DFT results

HfO2 [Pbca], +2.4% biaxial strain in the (001) plane by DFT-PBE -> average volume per atom 12 A^3/atom [observed: unstrained HfO2 (Pbca): volume 11.04 Å³/atom (diffraction)]
MnFeNi6 [Fm-3m] by DFT-PBEsol -> net magnetization 1.2 μB per atom
WC-type NbN, +0.5% biaxial strain in the (0001) plane by PET-MAD-S 1.6 (machine-learned potential) (remark: without LO-TO splitting) -> ω_max(Γ) 509 cm-1
TiPdNi2Si4 [Pm], -3% biaxial strain in the (001) plane by DFT-PBE -> near-Fermi-level density of states (DOS, window half-width ≈ 0.2 eV) 0.529 states/eV per atom
InAlSb2 [P3m1] by SevenNet-0 (machine-learned potential) (remark: without LO-TO splitting) -> ω_max(Γ) 274 cm-1
zinc-blende GaP [F-43m] by rSCAN -> Hill-averaged shear modulus G_H 56.39 GPa, E_Hill 140.4 GPa, elastic tensor component C11 144.6 GPa, elastic tensor component C12 65.45 GPa, elastic tensor component C44 71.48 GPa [observed: shear modulus 58 GPa (zincblende, isotropic polycrystal average), Young's modulus 139 GPa (polycrystal, 298 K), C11 140.5 GPa (zinc blende, 300 K), C12 62.03 GPa (zinc blende, 300 K), C44 70.47 GPa (single crystal, 300 K)]
Ge3Si3N8 [R3] by DFT-PBE -> cell parameter a 9.445 Å, c lattice constant 5.800 Å, ρ_calc 4.604 g/cm3, average nearest-neighbor distance 1.775 Å, shortest center-to-vertex distance in the N coordination polyhedron 1.742 Å, d_max from N to its first coordination shell 1.876 Å
HfTaNbC3 [P3m1] by MACE-MPA-0 (machine-learned potential) -> average volume per atom 12 A^3/atom
Ta3Nb2C5 [C2/m], +2% biaxial strain in the (001) plane by DFT-PBEsol -> near-Fermi-level density of states (DOS, window half-width ≈ 0.2 eV) 0.336 states/eV per atom, strain energy per atom 18.86 meV/atom, mean in-plane stress σ_∥ (positive = tensile) 13.38 GPa
WZ InAs, +2.4% biaxial strain in the (11-20) plane by SevenNet-l3i5 (machine-learned potential) -> strain energy per atom 8.995 meV/atom, mean in-plane stress σ_∥ (positive = tensile) 2.018 GPa
SnSi [P21] by DFT-PBEsol -> Sn-site bond length averaged over the 4 nearest neighbours 2.723 Å
CdHgSe2 [P3m1] by MACE-MPA-0+D3(BJ) (machine-learned potential) (remark: without LO-TO splitting) -> ω_max(Γ) 171 cm-1